Computed values

| formula | space group | system | method | remark | result | observed |
|---|---|---|---|---|---|---|
| FeCoGeSi | P2₁, monoclinic | +1.5% biaxial strain in the (001) plane | GGA-PBE | - | a 4.612 Å; lattice constant b 4.613 Å; c 4.519 Å; D_calc 7.444 g/cm^3; ⟨d_NN⟩ 2.333 Å; shortest Si nearest-neighbour distance 2.309 Å | - |
| SrZrO₃ | P4mm, tetragonal | - | GW (G₀W₀@PBEsol) | - | calculated bandgap 5.17 eV | - |
| ordered Ta₀.₄Nb₀.₆N | Cm, monoclinic | - | PET-MAD-S 1.6 (machine-learned potential) | - | E_f -1.37 eV atom⁻¹ | - |
| Mg₂InGa₃O₈ | R3̄m, rhombohedral | -0.8% biaxial strain in the (0001) plane | GGA-PBEsol | - | calculated bandgap 2.71 eV | - |
| Fe | Fm-3m | - | r²SCAN | doubtful | volume 12.1 Å^3/atom | volume 11.58 Å³/atom (diffraction) |
| Co₃NiSi₈ | Pmmm, orthorhombic | +1.5% uniaxial strain along [100] | GGA-PBEsol | - | mean density of states in a window of roughly ±0.4 eV centred on E_F 0.279 states/eV per atom | - |
| Sr2ZrHfO6 | I4/m | - | GGA-PBE | - | volume 14.1 Å^3/atom | - |
| WPtS₄ | P2/m, monoclinic | at 1 GPa | optB86b-vdW | - | calculated bandgap 0.00 eV | - |
| NiCuAl₂ | Cmmm, orthorhombic | - | SevenNet-l3i5 (machine-learned potential) | without LO-TO splitting | ω_max(Γ) 393 cm-1 | - |
| In2AlN3 | Cmc21 | - | PW91 | - | volume 14.0 Å^3/atom | - |
| CuI | P4/nmm | - | PET-OMAD-S+D3(BJ) (machine-learned potential) | without LO-TO splitting | ω_max(Γ) 177 cm-1 | CuI (F-43m): highest zone-centre phonon 133 cm⁻¹ (single crystal, 80 K, Raman) |
| CrBi₂S₂Te₂ | - | 2D form, +3% biaxial strain in its plane | SevenNet-l3i5 (machine-learned potential) | - | strain energy 9.974 meV/atom; average in-plane stress (tensile positive) 2.478 N/m | - |
| cubic perovskite YAlO₃ | - | at 2.5 GPa | r²SCAN | - | a 3.668 Å; D_calc 5.516 g/cm^3; ⟨d_NN⟩ 1.986 Å; shortest Y nearest-neighbour distance 2.593 Å; d_max from Y to its first coordination shell 2.593 Å; volume change -1.082 % | YAlO3 (perovskite, Pnma) at ambient pressure: density 5.37 g/cm³ (single crystal) |
| LiV2O4 | P21/m | -4.5% uniaxial strain along [001], other dimensions held | GGA-PBE | - | mean density of states in a window of roughly ±0.4 eV centred on E_F 0.509 states/eV per atom; spin polarization around the Fermi energy 90.41 %; largest atomic spin magnetic moment 1.114 μ_B | - |
| zinc-blende SnS | - | - | GGA-PBE | doubtful: so small a gap may close between the k-points | calculated bandgap 0.08 eV | SnS (Pnma): band gap 1.06 eV (single crystal, 300 K, indirect, XPS and IPES) |
| Sc₂YAlO₆ | P6̄m2, hexagonal | - | LDA | - | conduction-band effective mass 0.61 m_0 | - |
| HgSnMgO₃ | Pmm2, orthorhombic | at 12 GPa | PBE+SOC | doubtful | mean density of states in a window of roughly ±0.4 eV centred on E_F 0.095 states/eV per atom | - |
| N₂OBr | R3̄m, rhombohedral | - | rev-vdW-DF2 | - | mean density of states in a window of roughly ±0.2 eV centred on E_F 0.537 states/eV per atom | - |
| SnGeSeTe | - | sheet | LDA | doubtful | ionization energy 4.14 eV | - |
| θ-CuGa₂ | P4/mmm, tetragonal | - | GGA-PBEsol | - | a 2.809 Å; c 5.725 Å; D_calc 7.463 g/cm^3; ⟨d_NN⟩ 2.507 Å; shortest Ga nearest-neighbour distance 2.478 Å; d_max from Ga to its first coordination shell 2.809 Å | a = 2.83, c = 5.84 Å (tetragonal, 3-atom cell) |
| InGaAl₂Se₆ | Cm, monoclinic | - | GGA-PBE | - | conduction-band effective mass 0.24 m_0 | - |
| Fe₂Pt₃Ni₃ | C2/m, monoclinic | +1% biaxial strain in the (001) plane | GGA-PBE | - | a 17.57 Å; lattice constant b 2.723 Å; c 4.466 Å; D_calc 13.62 g/cm^3; ⟨d_NN⟩ 2.577 Å; shortest Pt nearest-neighbour distance 2.599 Å | - |
| SrMn₂As₂ | P3̄m1, trigonal | -1.6% biaxial strain in the (0001) plane | GGA-PBE | doubtful | mean density of states in a window of roughly ±0.2 eV centred on E_F 0.310 states/eV per atom | - |
| CoPd | C2/m, monoclinic | -1% biaxial strain in the (100) plane | GGA-PBE | - | mean density of states in a window of roughly ±0.2 eV centred on E_F 1.141 states/eV per atom; average Fermi velocity 2.700 10⁵ m/s; spin polarization around the Fermi energy -77.74 %; largest atomic spin magnetic moment 1.954 μ_B; strain energy 2.834 meV/atom; mean in-plane normal stress in the tension-positive convention -3.610 GPa | unstrained CoPd (phase not stated): ordered moment 2 μB (for Co, neutron diffraction) |
| GeSi₂O₆ | C222, orthorhombic | +2.25% biaxial strain in the (001) plane, other dimensions held | GGA-PBE | - | strain energy 10.75 meV/atom; mean in-plane normal stress in the tension-positive convention 5.226 GPa | - |
| K₈SeO₃ | Pm3̄m, cubic | - | MACE-MPA-0+D3(BJ) (machine-learned potential) | - | E_f -1.13 eV atom⁻¹ | - |
| ordered NiP₀.₅As₀.₅ | Amm2, orthorhombic | Amm2 order with 61% unlike pairs | r²SCAN | - | mean density of states in a window of roughly ±0.4 eV centred on E_F 0.464 states/eV per atom | - |
| BaMnS₃ | P6₃/mmc, hexagonal | - | PET-OMat-S (machine-learned potential) | - | elastic constant C11 80.39 GPa; elastic constant C12 32.69 GPa; elastic constant C13 22.70 GPa; elastic constant C33 58.70 GPa; elastic constant C44 -1.55 GPa | - |
| ordered Ga₂Se₁.₅Te₁.₅ | P2/m, monoclinic | on the lattice of Al4Se3Te3 | PBE+D3(BJ) | - | ⟨d_NN⟩ 2.594 Å; mean distance between the gallium site and the 6 closest atoms 2.729 Å | - |
| Ge₂SiC | P3m1, trigonal | at 8 GPa | r²SCAN | - | volume 16.5 Å^3/atom | - |
| HfLiTeSe | R3m, rhombohedral | at 8 GPa | MACE-MPA-0 (machine-learned potential) | - | volume 19.7 Å^3/atom | - |
| LiMgF₃ | Pm3̄m, cubic | - | HSE06@PBE | - | calculated smallest direct gap 5.925 eV | - |